When triclinic CoPO3F·3H2O (P-1, #2) is calculated with r²SCAN+U+rVV10, the magnetic moment is 0.00 μB per atom.
When Mo3MnGa2C2 (P3m1) is calculated with r²SCAN, the magnetic moment is 0.28 μB per atom.
When Sr2Ti2O5 (P4/mmm) is calculated with r²SCAN, the magnetic moment is 0.00 μB per atom.
We ran r²SCAN+rVV10 on tetragonal CeSnOSe2 (P4/nmm, #129) and found that its magnetic moment is 0.12 μB per atom.
When EuSi2O2N2 (P1) is calculated with r²SCAN, the magnetic moment is 1.00 μB per atom.
We ran r²SCAN+rVV10 on GdTe (Fm-3m) and found that its magnetic moment is 0.00 μB per atom.
Measurements on Sr2CrReO6 (Fm-3m) find a saturation moment per atom of 0.129 μB (film, magnetometry). We ran r²SCAN on Sr2CrReO6 (Fm-3m) and found that its magnetic moment is 0.10 μB per atom.
When Magnéli phase W10O29 is calculated with r²SCAN+U, the magnetic moment is 0.01 μB per atom.
When monoclinic Ca2CrNbO6 (P21/c, #14) is calculated with r²SCAN+U, the magnetic moment is 0.00 μB per atom.
When monoclinic MnNbSe4 (P2/m, #10) is calculated with r²SCAN+rVV10, the magnetic moment is 0.65 μB per atom.
We ran r²SCAN+rVV10 on tetragonal BaScGe (P4/nmm, #129) and found that its magnetic moment is 0.27 μB per atom.
When thortveitite-type Co2As2O7 is calculated with r²SCAN+U, the magnetic moment is 0.00 μB per atom.